Simulation summary

With PBEsol, we obtain for RuNiAl2 (P4/mmm) a mean density of states in a window of roughly ±0.2 eV centred on EF of 0.353 states/eV per atom, a mean magnitude of the group velocity on the Fermi surface of 5.278 10⁵ m/s, a Hill-averaged shear modulus GH of 107.3 GPa, a VRH-averaged elastic modulus E of 271.4 GPa, an elastic stiffness coefficient c11 of 299.6 GPa and an elastic stiffness coefficient c12 of 141.6 GPa.
With LDA, we obtain for a neutral selenium-on-sulfur antisite (Se(S)) (site 2 of 4) in ordered GaSe0.5S0.5 (P3m1, No. 156) (48-atom supercell, elemental reference states) (remark: doubtful: it includes the strain energy of another functional's geometry) an energy of formation of 0.29 eV.
Calculations on the neutral boron vacancy (V(B)) (next to 6 B) in rhombohedral boron carbide (R-3m, No. 166) (30-atom simulation cell, C-rich chemical potentials) with PBE (remark: doubtful: it includes the strain energy of another functional's geometry) yield an energy of formation of 4.92 eV.
With PBEsol, we obtain for the (11-20) facet of LaYAl6 (P-6m2, No. 187) (9.6 Å thick film) a calculated electronic band gap of 0.00 eV.
With PET-MAD-S 1.6 (machine-learned potential), we obtain for Tl3AsSeS2 (Cm, No. 8) an E_f of -0.41 eV per atom.
With PBEsol, we obtain for the (1 0 0) facet of Ga3AsSb2 (I-4m2, No. 119) (6.3 Å thick film) a mean NN distance of 2.554 angstrom, a separation of the film's two opposite outermost atomic planes of 4.853 angstrom and a shortest interatomic distance d_min of 2.450 angstrom.
With PBE, we obtain for the neutral tin vacancy (V(Sn)) in TaSi3C3Sn (Pmm2, No. 25) (32-atom supercell, elemental reference states) an energy of formation of 2.69 eV.
With PET-OMat-S (machine-learned potential), we obtain for nickel-site aluminum (Al(Ni)) (next to 3 Co, 8 Fe and 1 Ni) in Fe2CoNi (Pmm2, No. 25) (1-in-6 replacement) a substitution energy of -0.77 eV.
Calculations on a sheet of GeSb2SeTe3 (R3m) (2 layers) with rVV10 yield a cleaving energy of 0.59 J m⁻².
With PBEsol, we obtain for the (0 1 0) facet of ordered Zr0.5Ti0.5Si2 (Amm2, No. 38) (3.6 Å thick film) a mean density of states in a window of roughly ±0.2 eV centred on EF of 0.998 states/eV per atom.
Calculations on the (1 1 1) facet of cesium hexachlorogermanate (Fm-3m, No. 225) (5.9 Å thick film) with PBEsol yield an EA of 4.10 eV.
Calculations on AlGe10Si (P1, No. 1) (middle impurity pair) with optB88-vdW (remark: doubtful: it includes the strain energy of another functional's geometry) yield an energy of the pair relative to the two isolated defects of 0.123 eV.
Calculations on sphalerite-type cadmium telluride with PBE yield a longitudinal wave velocity of the polycrystalline aggregate of 3.109 km s⁻¹, a vt (polycrystal) of 1.557 km s⁻¹ and an elastic-constant Debye temperature TD of 157.1 K. As measured, it has a longitudinal speed of sound of 3.35 km/s (zincblende), a transverse speed of sound of 1.7 km/s (zincblende, 300 K) and a Debye temperature of 160 K (cubic).
Calculations on the (0001) surface of β-Ge3N4 (P63/m) (4.6 Å film) with PBE (remark: doubtful: it includes the strain energy of another functional's geometry) yield an E_surf of 1.96 J m⁻².
With PBEsol, we obtain for the (1 1 0) facet of MoGeSi (I4mm, No. 107) (4.6 Å thick film) (remark: doubtful: it includes the strain energy of another functional's geometry) an E_surf of 2.10 J m⁻².
Calculations on the (1 1 1) facet of lithium arsenide (Pm-3m, No. 221) (9.1 Å thick film) with r2SCAN (remark: doubtful: it includes the strain energy of another functional's geometry) yield an E_surf of 0.43 J m⁻².
With r2SCAN, we obtain for Al6P2NAs3 (P31m, No. 157) a calculated electronic band gap of 1.31 eV.
With rVV10, we obtain for a 2D slab of 1T-chromium ditelluride (P-3m1, No. 164) (2-layer-thick film) a mean NN distance of 2.724 angstrom, a vertical distance between the top and bottom atoms of 9.431 angstrom and a mean layer spacing of 6.232 angstrom.
With PBEsol, we obtain for Re2N (P63/mmc, No. 194) a lattice parameter a of 2.831 angstrom, a c of 9.803 angstrom, a crystallographic density Dx of 18.87 g/cm^3, a mean NN distance of 2.161 angstrom and a shortest interatomic distance d_min of 2.161 angstrom. Measurements on it find a = 2.83, c = 9.88 Å (synchrotron powder X-ray diffraction).
With PBEsol, we obtain for the (0 1 0) facet of lithium cuprate (Immm, No. 71) (3.7 Å thick film) an E_surf of 0.67 J m⁻².
Calculations on the (110) surface of rock-salt SnSe (Fm-3m) (14.7 Å film) with WC (remark: doubtful: it includes the strain energy of another functional's geometry) yield an E_surf of 0.47 J m⁻².
Calculations on CoNiBr4 (C2/m, No. 12) with rev-vdW-DF2 yield an atomic volume of 23.3 Å3/atom.
Calculations on the (010) surface of Sc5InN6 (Cmmm) (6.8 Å film) with PBE yield a calculated direct band gap of 0.823 eV.
Calculations on a 2D slab of ordered Hf0.5Ti0.5SSe (Pm, No. 6) (1L) with RPBE (remark: doubtful: it includes the strain energy of another functional's geometry) yield an E_f of -1.34 eV per atom.
With PBE, we obtain for Ru substituting for Co (site 2 of 2) in Co3NiSi8 (Fmmm) (1 in 6) a mean density of states in a window of roughly ±0.4 eV centred on EF of 0.316 states/eV per atom.
Calculations on the neutral iridium vacancy (V(Ir)) in MgIrAl2 (Fm-3m, No. 225) (32-atom simulation cell) with PBE yield an average outward movement of the atoms coordinating the defect site of -0.029 angstrom and a maximum host-atom displacement of 2.467 angstrom.
With PBEsol, we obtain for the (1 0 0) facet of ordered Hf0.5Ti0.5O2 (C2/m, No. 12) (15.2 Å thick film) an EA of 3.75 eV.
Calculations on a neutral germanium-on-tungsten antisite (Ge(W)) (next to 10 Si) in ordered WGe0.25Si1.75 (Amm2, No. 38) (24-atom simulation cell) with PBEsol yield a mean density of states in a window of roughly ±0.4 eV centred on EF of 0.290 states/eV per atom.
Calculations on the (010) surface of In2GaAlSb4 (Cm) (6.8 Å film) with r2SCAN+D3(BJ) yield an EA of 4.52 eV.
Calculations on the (0 1 0) facet of ordered Al0.4In0.2Ga0.4P0.6As0.4 (Cm, No. 8) (8.0 Å thick film) with PBE yield a VBM depth below vacuum of 5.32 eV.
Calculations on a 2D slab of ordered In0.5Ga0.5Te (P63mc, No. 186) (2-layer-thick film) with PBE+D4 yield a harmonic average of the effective mass of holes over crystal directions of 1.263 m₀.
With HSE06@PBE, we obtain for the (1 0 0) facet of Li3AgCl3Br (I4mm, No. 107) (10.3 Å thick film) a calculated electronic band gap of 4.18 eV.